Simulation summary

Within vdW-DF2, a (100)-oriented LaO2 surface (P-1, triclinic) (8.8 Å film) is found to have a theoretical band gap of 0.00 eV. Within HSE06, a (100)-oriented Sc2Y2Ge2N surface (I4/mmm, tetragonal) (6.4 Å film) is found to have a theoretical band gap of 0.00 eV. Sn8AgCu (C222, orthorhombic) was studied in WC, where its theoretical band gap equals 0.00 eV. Ti6C2N (P42/mnm) was studied in HSE12s, where its theoretical band gap equals 0.00 eV. A freestanding sheet of Mo2NbS2Se4 (Cm, monoclinic) (1 layer) was studied in HSE06+D3(BJ), where its theoretical band gap equals 0.00 eV. A (100)-oriented slab of AuY2Si2 (about 10 Å thick (on the ordered crystal's own axes), with La for the outermost Y) was studied in PBEsol, where its theoretical band gap equals 0.00 eV. a (010)-oriented CrMo4W4 surface (Fmmm, orthorhombic) (9.3 Å film) was studied in HSE12s, where its theoretical band gap equals 0.00 eV. Hg3Se2Te (P31m) was studied in M06 (remark: doubtful: the k-mesh, or the interpolation on it, may be too coarse), where its theoretical band gap equals 0.65 eV. Within r²SCAN, the (010) surface of MgCd2STe2 (Imm2) (6.6 Å film) is found to have a theoretical band gap of 2.21 eV. Within HSE06, GePtO4 (Cmmm, orthorhombic) is found to have a theoretical band gap of 1.31 eV. MgTe (Fm-3m, cubic) was studied in r²SCAN, where its theoretical band gap equals 0.96 eV. When MgTe (phase not stated) is measured, the band gap is 3.5 eV (approximate value). Within HSEsol, the (100) surface of AgCu2Al (Pmmn) (8.6 Å film) is found to have a theoretical band gap of 0.00 eV. Within r2SCAN+rVV10, a (101)-oriented ZnAg4Ca5 surface (P4/mmm, tetragonal) (7.2 Å film) is found to have a theoretical band gap of 0.00 eV. a (001)-oriented alpha-TeVO4 surface (P21/c, monoclinic) (12.1 Å film) was studied in HSE12, where its theoretical band gap equals 3.27 eV. Within PBEsol, a (10-10)-oriented Rh3Ti surface (P63/mmc, hexagonal) (9.4 Å film) is found to have a theoretical band gap of 0.00 eV. Experimentally, bulk Rh3Ti (Pm-3m) has a band gap of 0 eV (a metal, no gap). Within HSE06, a (11-20)-oriented SnInBr3 surface (R3c, rhombohedral) (11.9 Å film) (remark: doubtful: the cells may differ in a second way, such as a distortion that only some of them made, so their differences needn't come from the stated change) is found to have a theoretical band gap of 2.93 eV. a (001)-oriented Au2Ni surface (C2/m, monoclinic) (6.7 Å film) was studied in HISS, where its theoretical band gap equals 0.00 eV. Within HSE12s, Ga2CuPd3 (Ibam, orthorhombic) is found to have a theoretical band gap of 0.00 eV. Within HSE06, a (110)-oriented ZnPdLa2 surface (P21/m, monoclinic) (10.6 Å film) is found to have a theoretical band gap of 0.00 eV. Zn2GePbAs4 (Fmm2, orthorhombic) was studied in LDA, where its theoretical band gap equals 0.00 eV. Within PBEsol, a (11-20)-oriented AlCu4Pt3 surface (R3m, rhombohedral) (4.1 Å film) is found to have a theoretical band gap of 0.00 eV. Within HSE06, a (001)-oriented MgH2OCl2 surface (Pnma, orthorhombic) (5.6 Å film) is found to have a theoretical band gap of 5.34 eV. a (100)-oriented GaCuSr2O3S surface (P4/nmm, tetragonal) (5.8 Å film) was studied in r²SCAN (remark: doubtful: the gap is so narrow that the bands may be crossed or inverted), where its theoretical band gap equals 0.03 eV. In the lab, bulk GaCuSr2O3S (P4/nmm) shows a band gap of 2.43 eV (powder, diffuse reflectance). MnAgO2 (C2/m, monoclinic) was studied in HSE06 (remark: not the ground state), where its theoretical band gap equals 1.90 eV. In experiments on it, the band gap is 1.43 eV (powder, indirect optical transition).